First-principles data

a photodiode's simulation (drift-diffusion, with HSE06's gap and AMSET on r2SCAN's bands) run on Y3Si5ON9 in Pbcm finished: photodiode f_3dB = 1.44 GHz, η × f_3dB = 1.44 GHz, J_sat = 126.2 A/cm², QE at 193 nm = 100 %
phonons alone in r2SCAN, at 300 K run on InZr2N in P6_3/mmc finished: electron MFP at 300 K (r²SCAN, incl. SOC correction if any) = 6.5 nm, intrinsic (phonon-limited) resistivity ρe-ph at T = 300 K (r²SCAN plus SOC correction, if any) = 30.89 μΩ-cm
r2SCAN meta-GGA run on Zr3N4 in Pnma finished: mean atomic volume = 11.8 Å³/atom [measured: Zr3N4 (I-43d): volume = 10.94 Å³/atom (diffraction)]
r2SCAN+rVV10 run on Al2HgS4 in I-4, (114) surface finished: surface energy σ = 0.79 J/m²
r2SCAN meta-GGA run on CaSc2O4 (calcium scandate) in Pnma, (001) surface finished: ionization potential (IP) = 5.98 eV
r2SCAN meta-GGA run on Ti2Ba3O7 in Fmm2 finished: crystallographic density Dx = 5.95 g/cc, energy relative to competing phases = 6 meV atom⁻¹, cohesive energy = 6.27 eV atom⁻¹
r2SCAN meta-GGA run on Li2HfN2 in P-3m1 finished: crystallographic density Dx = 7.41 g/cc, energy relative to competing phases = -111 meV atom⁻¹, cohesive energy = 5.18 eV atom⁻¹
r2SCAN meta-GGA run on stannite Cu2CdSnS4 in I-42m, (001) surface finished: surface energy σ = 0.33 J/m²